Computed values

According to DFT-PBEsol, a Mo_Mn center in TiW2Mn (F-43m, #216) (substituted fraction x = 1/8) has a substitution energy of 0.1 eV.
At the SOGGA11-X level, SbTaO4 (Pnna) shows a calculated widest gap near the Fermi level of 6.009 eV and a calculated gap between filled and empty levels of 6.009 eV. When SbTaO4 (Pna21) is measured, the band gap is 3.7 eV (powder, diffuse reflectance).
At the r2SCAN+rVV10 level, Sc5IrZn4 (P4/mmm) shows a volume of 18 Å³ per atom.
At the HISS level, a neutral Mn_Ca center in a sheet of Ca2MnI6 (simulation box of 36 atoms) shows a calculated widest gap near the Fermi level of 4.740 eV, a calculated gap between filled and empty levels of 4.740 eV, a net spin moment of the cell of 25 μB and a largest spin moment on one atom of 4.771 μB.
At the DFT (r2SCAN) level, ScAlGe (Cmcm) shows a density of states within about 0.2 eV of the Fermi level of 0.283 states/eV per atom.
According to DFT-PBEsol, the (001) surface of KICl2 (C2/c) (8.7 Å film) has an electron affinity of 3.9 eV.
At the r2SCAN+SOC level, a (110)-oriented surface of Y5Ir4In (P4/mmm, #123) (9.4 Å thick) (remark: doubtful: it includes the strain energy of another functional's geometry) shows a surface energy of 1.3 J/m².
According to DFT (LDA), a (101)-oriented surface of WRu3Si2 (P4/mmm, #123) (11.0 Å thick) has a density of states within about 0.2 eV of the Fermi level of 0.613 states/eV per atom.
According to MACE-MPA-0 (machine-learned potential), Na2TiTeO6 (R-3, #148) has a shear modulus (Hill average) of 38.22 GPa, a Young's modulus (Hill average) of 105.0 GPa, an elastic constant C11 of 265.9 GPa, an elastic constant C12 of 83.39 GPa, an elastic constant C13 of 74.55 GPa and an elastic constant C33 of 245.7 GPa.
According to MACE-MPA-0 (machine-learned potential), Ca2Mn2P2N (C2/m) has a volume of 16 Å³ per atom.
According to r2SCAN+SOC, a (010)-oriented surface of Sc3Ta2NbC6 (C2/m, #12) (9.5 Å thick) (remark: doubtful: it includes the strain energy of another functional's geometry) has a surface energy of 3.2 J/m².
According to DFT (r2SCAN), a (110)-oriented slab of B4CO4 (approximately 12 Å thick, indexed in the unit cell of the ordered structure) has an ionization potential of 7.2 eV.